Simulation summary

Task: estimate the rev-vdW-DF2 result for Ti2SSe2Te (P3m1) (-1.5% biaxial strain in the (0001) plane).
Answer: unit cell dimension a 3.430 angstrom, unit-cell edge length c 13.04 angstrom, crystallographic density Dx 5.166 g/cc, mean nearest-neighbour (NN) spacing 2.551 angstrom, shortest bond length from Te to its first coordination sphere 2.813 angstrom and maximum first-shell bond length around tellurium 2.813 angstrom

Task: estimate the PBE result for Heusler LiAg2Sn.
Answer: unit cell dimension a 6.684 angstrom, crystallographic density Dx 7.593 g/cc and mean nearest-neighbour (NN) spacing 2.894 angstrom
Experiment gives it a = 6.592 Å (293 K, diffraction).

Task: estimate the PBE result for HfV6In6 (Cmmm).
Answer: unit cell dimension a 5.419 angstrom, length of lattice vector b 9.317 angstrom and unit-cell edge length c 9.600 angstrom

Task: estimate the PBE result for HfSi2O6 (C222) ([010] axis strained uniaxially by +2%).
Answer: unit cell dimension a 5.201 angstrom, length of lattice vector b 10.10 angstrom, unit-cell edge length c 5.951 angstrom, crystallographic density Dx 3.513 g/cc, mean nearest-neighbour (NN) spacing 1.666 angstrom and shortest bond length from Hf to its first coordination sphere 1.951 angstrom

Q: What does PBEsol give for SrPtSb (P-6m2) (+1.5% biaxial strain in the (0001) plane)?
A: The unit cell dimension a is 4.578 angstrom, the unit-cell edge length c is 4.350 angstrom, the crystallographic density Dx is 8.506 g/cc, the mean nearest-neighbour (NN) spacing is 2.903 angstrom, the shortest bond length from Pt to its first coordination sphere is 2.643 angstrom and the maximum first-shell bond length around platinum is 2.643 angstrom.
In the lab, unstrained SrPtSb (ordered AlB2 type, P-6m2) shows a = 4.504, c = 4.507 Å.

Q: What does PBE give for YScInN3 (P3m1) (biaxial ε∥ = -3%, (0001) plane)?
A: The unit cell dimension a is 3.255 angstrom, the unit-cell edge length c is 8.169 angstrom, the crystallographic density Dx is 6.441 g/cc, the mean nearest-neighbour (NN) spacing is 2.295 angstrom, the shortest bond length from In to its first coordination sphere is 2.318 angstrom and the maximum first-shell bond length around indium is 2.348 angstrom.

Task: estimate the LDA result for cristobalite SiO2 (P41212) (biaxial ε∥ = +3%, (110) plane).
Answer: unit cell dimension a 5.022 angstrom, unit-cell edge length c 7.048 angstrom, crystallographic density Dx 2.245 g/cc, mean nearest-neighbour (NN) spacing 1.609 angstrom, shortest bond length from O to its first coordination sphere 1.609 angstrom and maximum first-shell bond length around oxygen 1.609 angstrom
As measured, unstrained SiO2 (low cristobalite, P41212) has a density of 2.3 g/cm³ (296 K). As measured, unstrained SiO2 (α-cristobalite, P41212) has a = 4.971, c = 6.928 Å (296 K).

Q: What does PBE give for AgInCuSn (Pm)?
A: The unit cell dimension a is 5.735 angstrom, the length of lattice vector b is 4.246 angstrom, the unit-cell edge length c is 6.945 angstrom, the crystallographic density Dx is 7.981 g/cc, the mean nearest-neighbour (NN) spacing is 2.715 angstrom and the β angle of the conventional unit cell is 94.89 deg.

Q: What does PBE+U give for Co5B3O9F (Cm)?
A: The unit cell dimension a is 7.649 angstrom, the length of lattice vector b is 15.58 angstrom, the unit-cell edge length c is 3.127 angstrom and the β angle of the conventional unit cell is 99.90 deg.

Q: What does PBEsol give for Sn3SiGe2 (Imm2) (biaxial ε∥ = +2%, (001) plane)?
A: The unit cell dimension a is 4.352 angstrom, the length of lattice vector b is 4.378 angstrom, the unit-cell edge length c is 17.95 angstrom, the crystallographic density Dx is 5.142 g/cc, the mean nearest-neighbour (NN) spacing is 2.606 angstrom and the shortest bond length from Si to its first coordination sphere is 2.517 angstrom.

Q: What does PBE give for InGaP2 (R3m) (+1% biaxial strain in the (0001) plane)?
A: The unit cell dimension a is 4.093 angstrom, the unit-cell edge length c is 39.68 angstrom, the crystallographic density Dx is 4.266 g/cc, the mean nearest-neighbour (NN) spacing is 2.454 angstrom, the shortest bond length from In to its first coordination sphere is 2.537 angstrom and the maximum first-shell bond length around indium is 2.579 angstrom.

Task: estimate the rev-vdW-DF2 result for SnSi2CGe2 (P3m1).
Answer: unit cell dimension a 3.211 angstrom, unit-cell edge length c 12.34 angstrom, crystallographic density Dx 5.005 g/cc and mean nearest-neighbour (NN) spacing 2.246 angstrom

Task: estimate the r2SCAN result for cubic MgTi2O4 (pressurized to 2.5 GPa).
Answer: unit cell dimension a 8.426 angstrom, crystallographic density Dx 4.087 g/cc, mean nearest-neighbour (NN) spacing 1.968 angstrom, shortest bond length from Ti to its first coordination sphere 2.043 angstrom, maximum first-shell bond length around titanium 2.043 angstrom and volumetric strain -1.284 %
In experiments on MgTi2O4 (spinel, Fd-3m) at ambient pressure, a = 8.474 Å (powder) and the density is 4.05 g/cm³ (pycnometry).

Task: estimate the r2SCAN result for LuBa2Cu3O6 (P4/mmm) (+1.6% uniaxial strain along [001]).
Answer: unit cell dimension a 3.823 angstrom, unit-cell edge length c 12.11 angstrom, crystallographic density Dx 6.909 g/cc, mean nearest-neighbour (NN) spacing 2.070 angstrom, shortest bond length from Cu to its first coordination sphere 1.809 angstrom and maximum first-shell bond length around copper 1.918 angstrom
In the lab, unstrained LuBa2Cu3O6 (P4/mmm) shows a = 3.84, c = 11.841 Å (diffraction).

Task: estimate the r2SCAN result for Pd3IrPt2Ge3 (Pm) (biaxial ε∥ = +3%, (010) plane).
Answer: unit cell dimension a 6.545 angstrom, length of lattice vector b 3.561 angstrom, unit-cell edge length c 6.549 angstrom, crystallographic density Dx 13.33 g/cc, mean nearest-neighbour (NN) spacing 2.508 angstrom and shortest bond length from Pd to its first coordination sphere 2.481 angstrom

Q: What does PBE give for alpha-AlAsO4 ([0001] axis strained uniaxially by -0.8%)?
A: The unit cell dimension a is 5.151 angstrom, the unit-cell edge length c is 11.39 angstrom, the crystallographic density Dx is 3.157 g/cc, the mean nearest-neighbour (NN) spacing is 1.724 angstrom, the shortest bond length from As to its first coordination sphere is 1.714 angstrom and the maximum first-shell bond length around arsenic is 1.718 angstrom.
As measured, unstrained AlAsO4 (trigonal, P3121) has a density of 3.36 g/cm³ (293 K, X-ray density). As measured, unstrained AlAsO4 (α-quartz structure, P3121) has a = 5.022, c = 11.215 Å (173 K, diffraction).

Task: estimate the PBE result for In2GaPSb2 (P3m1).
Answer: unit cell dimension a 4.432 angstrom, unit-cell edge length c 10.89 angstrom, crystallographic density Dx 5.141 g/cc and mean nearest-neighbour (NN) spacing 2.649 angstrom

Task: estimate the r2SCAN+D3(BJ) result for SnSTe (P3m1).
Answer: unit cell dimension a 3.885 angstrom, unit-cell edge length c 25.07 angstrom, crystallographic density Dx 5.643 g/cc, mean nearest-neighbour (NN) spacing 2.748 angstrom, shortest bond length from S to its first coordination sphere 2.631 angstrom and maximum first-shell bond length around sulfur 2.651 angstrom

Task: estimate the PBEsol result for In3GaAl2N6 (P3m1) ([0001] axis strained uniaxially by -3%).
Answer: unit cell dimension a 3.361 angstrom, unit-cell edge length c 15.85 angstrom, crystallographic density Dx 5.915 g/cc, mean nearest-neighbour (NN) spacing 1.979 angstrom, shortest bond length from Ga to its first coordination sphere 1.930 angstrom and maximum first-shell bond length around gallium 2.011 angstrom

Task: estimate the PBEsol result for CaMgS2 (R-3m).
Answer: unit cell dimension a 3.827 angstrom, unit-cell edge length c 18.70 angstrom, crystallographic density Dx 2.699 g/cc and mean nearest-neighbour (NN) spacing 2.670 angstrom

Q: What does PBE give for ilmenite-type CdTiO3?
A: The unit cell dimension a is 5.303 angstrom, the unit-cell edge length c is 15.10 angstrom, the crystallographic density Dx is 5.643 g/cc and the mean nearest-neighbour (NN) spacing is 1.966 angstrom.
In the lab, it shows a = 5.248, c = 14.906 Å (ilmenite, low-temperature form) and a density of 5.8 g/cm³ (ilmenite).

Q: What does PBEsol give for WOS (Cmmm) ([100] axis strained uniaxially by -1%)?
A: The unit cell dimension a is 6.832 angstrom, the length of lattice vector b is 8.401 angstrom, the unit-cell edge length c is 2.936 angstrom, the crystallographic density Dx is 9.141 g/cc, the mean nearest-neighbour (NN) spacing is 2.111 angstrom and the shortest bond length from S to its first coordination sphere is 2.337 angstrom.

Q: What does PBEsol give for RuSnS4 (Cmmm)?
A: The unit cell dimension a is 7.943 angstrom, the length of lattice vector b is 8.009 angstrom, the unit-cell edge length c is 3.762 angstrom, the crystallographic density Dx is 4.830 g/cc and the mean nearest-neighbour (NN) spacing is 2.370 angstrom.

Task: estimate the PBE+D3(BJ) result for 1T-PtSe2 (P-3m1) (+2% uniaxial strain along [0001]).
Answer: unit cell dimension a 3.760 angstrom, unit-cell edge length c 4.916 angstrom, crystallographic density Dx 9.740 g/cc, mean nearest-neighbour (NN) spacing 2.526 angstrom, shortest bond length from Se to its first coordination sphere 2.526 angstrom and maximum first-shell bond length around selenium 2.526 angstrom
Measurements on unstrained PtSe2 (P-3m1) find a density of 9.53 g/cm³. Measurements on unstrained PtSe2 (trigonal, C6, P-3m1) find a = 3.724, c = 5.062 Å.

Task: estimate the PBEsol result for LaYTi2O6 (P4/mmm) (at 6 GPa).
Answer: unit cell dimension a 5.433 angstrom, unit-cell edge length c 3.831 angstrom, crystallographic density Dx 6.160 g/cc, mean nearest-neighbour (NN) spacing 2.075 angstrom, shortest bond length from O to its first coordination sphere 1.915 angstrom and maximum first-shell bond length around oxygen 1.921 angstrom

Task: estimate the r2SCAN+rVV10 result for TaW2MoS8 (Pmm2) ([100] axis strained uniaxially by -2%).
Answer: unit cell dimension a 3.153 angstrom, length of lattice vector b 12.34 angstrom, unit-cell edge length c 5.603 angstrom, crystallographic density Dx 6.866 g/cc, mean nearest-neighbour (NN) spacing 2.409 angstrom and shortest bond length from W to its first coordination sphere 2.405 angstrom

Task: estimate the PBEsol result for double perovskite ScPb2SbO6.
Answer: unit cell dimension a 8.091 angstrom, crystallographic density Dx 8.490 g/cc, mean nearest-neighbour (NN) spacing 2.166 angstrom, shortest bond length from Sb to its first coordination sphere 1.982 angstrom and maximum first-shell bond length around antimony 1.982 angstrom
As measured, it has a = 8.105 Å (double perovskite).

Q: What does PBEsol give for LiCu4PAs2 (P4/mmm) (pressurized to 12 GPa)?
A: The unit cell dimension a is 3.352 angstrom, the unit-cell edge length c is 11.16 angstrom, the crystallographic density Dx is 5.851 g/cc, the mean nearest-neighbour (NN) spacing is 2.297 angstrom, the shortest bond length from As to its first coordination sphere is 2.270 angstrom and the maximum first-shell bond length around arsenic is 2.400 angstrom.

Task: estimate the PBE result for ZnSnO3 (R32) (biaxial ε∥ = -2.4%, (0001) plane).
Answer: unit cell dimension a 5.218 angstrom, unit-cell edge length c 14.72 angstrom, crystallographic density Dx 6.663 g/cc, mean nearest-neighbour (NN) spacing 2.034 angstrom, shortest bond length from Zn to its first coordination sphere 2.022 angstrom and maximum first-shell bond length around zinc 2.022 angstrom

Q: What does PBE give for ordered LiTa0.5Nb0.5O3 (R-3)?
A: The unit cell dimension a is 5.210 angstrom, the unit-cell edge length c is 13.85 angstrom, the crystallographic density Dx is 5.870 g/cc, the mean nearest-neighbour (NN) spacing is 1.998 angstrom, the shortest bond length from Nb to its first coordination sphere is 1.995 angstrom and the maximum first-shell bond length around niobium is 1.995 angstrom.

Task: estimate the PBE result for Ti7Cu3Al4 (P4mm) (biaxial ε∥ = -3%, (001) plane).
Answer: unit cell dimension a 2.732 angstrom, unit-cell edge length c 28.14 angstrom, crystallographic density Dx 5.010 g/cc, mean nearest-neighbour (NN) spacing 2.726 angstrom, shortest bond length from Al to its first coordination sphere 2.732 angstrom and maximum first-shell bond length around aluminum 2.854 angstrom

Q: What does r2SCAN give for TiSi3O8 (P3) (pressurized to 1.5 GPa)?
A: The unit cell dimension a is 5.063 angstrom, the unit-cell edge length c is 8.889 angstrom, the crystallographic density Dx is 2.189 g/cc, the mean nearest-neighbour (NN) spacing is 1.625 angstrom and the average of the 4 shortest interatomic distances from the Ti site is 1.801 angstrom.